Crystal & Symmetry & Theory & Atomic volume [Å^3/atom] & measured \\
\hline
GeSi$_{4}$H$_{2}$ & P3m1, trigonal & r2SCAN+D4 & 18.1 & - \\
La2MgTiO6 & P21/c & r2SCAN+U & 12.2 & volume = 12.10 Å³/atom (diffraction) \\
CaFeB2 & Pnma & DFT-r2SCAN & 12.1 & - \\
MnAuS$_{2}$ & P6$_{3}$/mmc, hexagonal & DFT-r2SCAN & 20.1 & - \\